Al1 B1 N2 (P3m1, #156) / SCAN / theoretical smallest direct gap 3.237 eV
double perovskite K2AgSbCl6 / LDA / theoretical smallest direct gap 2.219 eV
Sc3Al2GaN6 (R3) / PBEsol / theoretical smallest direct gap 2.838 eV
Hf1 O8 Ti2 Zr1 (P422, #89), uniaxial strain ε = -3% along [110] / HSE06 / theoretical smallest direct gap 4.558 eV
ordered Ga0.25Al0.75N (Cm, #8), biaxially strained by -1.5% in the (001) plane / GLLB-SC / theoretical smallest direct gap 5.592 eV; vs lab value: Ga0.25Al0.75N (alloy, wurtzite, P63mc): band gap = 5.25 eV (film, 300 K, deep-UV photoluminescence)
ordered Ga0.5Al0.5N (P3m1, #156) / GW (G0W0 from PBE) / theoretical smallest direct gap 4.138 eV
calcio-olivine (Ca2SiO4) / HSE06@PBE / theoretical smallest direct gap 6.096 eV
Au1 H1 O1 (Aem2, #39) / PBE+D3(BJ) / theoretical smallest direct gap 0.424 eV
Mo4SSeTe6 (Pm) / HSE06@PBE / theoretical smallest direct gap 1.260 eV
In1 N6 Sc5 (C2/m, #12) / PBE / theoretical smallest direct gap 1.242 eV
Bi1 Li1 O6 Pb2 (P4/mmm, #123), lattice fixed to that of LiBiHf2O6 / HSE06 / theoretical smallest direct gap 2.348 eV
Li2 O5 Si2 (Ccc2, #37), biaxially strained by +2% in the (001) plane / HSE06@PBE / theoretical smallest direct gap 7.095 eV
Ga2 O6 Pb1 Sr1 (R-3, #148), under 3 GPa pressure / HSE06 / theoretical smallest direct gap 3.917 eV
Se2 Sn1, freestanding sheet, lattice fixed to that of SnS2 / GLLB-SC / theoretical smallest direct gap 1.696 eV
Mo1 Se1 Te1 (P-6m2, #187), biaxially strained by +1.2% in the (0001) plane / PW91 / theoretical smallest direct gap 0.467 eV
Cl6 K1 Rb1 Ti1 (F-43m, #216), uniaxial strain ε = +0.5% along [001] / r²SCAN / theoretical smallest direct gap 2.554 eV
HgCd7S6Te2 (P3m1) / HSE06 / theoretical smallest direct gap 0.403 eV
ordered In0.2Ga0.8N (R3m, #160), +1.5% [11-20]/[1-100] shear strain / PBE / theoretical smallest direct gap 0.478 eV; vs lab value: In0.2Ga0.8N (alloy, P63mc): band gap = 2.58 eV (film, 51 nm, band-edge photoluminescence peak)
ordered Hf0.5Zr0.5O2 (Pc, #7), uniaxial strain ε = +1.6% along [010] / GW (G0W0 from PBE) / theoretical smallest direct gap 5.830 eV
BiAsSb6Se12 (Pm), +1% biaxial strain in the (001) plane / HSE03 (remark: doubtful: the gap is so narrow that the bands may be crossed or inverted) / theoretical smallest direct gap 0.033 eV
zinc-blende CdS, under 4 GPa pressure / PBE0 / theoretical smallest direct gap 2.751 eV; vs lab value: CdS (sphalerite, F-43m) at ambient pressure: band gap = 2.42 eV (298 K)
Zn3SSe2 (P3m1), +1% uniaxial strain along [1-100] / PBEsol / theoretical smallest direct gap 1.283 eV
ZnTe (F-43m) / HSE06@PBE / theoretical smallest direct gap 1.900 eV; vs lab value: band gap = 2.25 eV (sphalerite, at Γ)
O4 Sn1 Te1 (Cmmm, #65) / PBE0@PBE / theoretical smallest direct gap 3.441 eV
Sb2 Sn1 Te4 (R-3m, #166) / HSEsol / theoretical smallest direct gap 0.249 eV
Cd3 Se2 Te1 (Cmc21, #36) / HSE06@PBE / theoretical smallest direct gap 1.029 eV
wurtzite CdTe (P63mc) / GW (G0W0 from PBE) / theoretical smallest direct gap 1.447 eV; vs lab value: CdTe (P63mc): band gap = 1.47 eV (film, UV-Vis absorption)
rock-salt RbI (Fm-3m) / B3LYP / theoretical smallest direct gap 5.269 eV; vs lab value: band gap = 6.0 eV (rocksalt, 80 K, direct, Γ15(3/2)-Γ1 interband threshold, optical absorption)
orthorhombic BaTiO3, biaxially strained by +3.6% in the (001) plane / HSEsol / theoretical smallest direct gap 3.734 eV; vs lab value: unstrained BaTiO3 (P4mm): smallest direct gap = 3.05 eV (298 K, optical absorption)
Al2 Ga1 In1 N4 (P-42m, #111), uniaxial strain ε = -1.6% along [001] / HSE06@PBE / theoretical smallest direct gap 3.169 eV
Al3 As2 In1 P2 (Pm, #6) / MS2 / theoretical smallest direct gap 1.414 eV
B1 In1 P2 (P-4m2, #115), biaxially strained by +1% in the (001) plane / LDA (remark: doubtful: the gap is so narrow that the bands may be crossed or inverted) / theoretical smallest direct gap 0.454 eV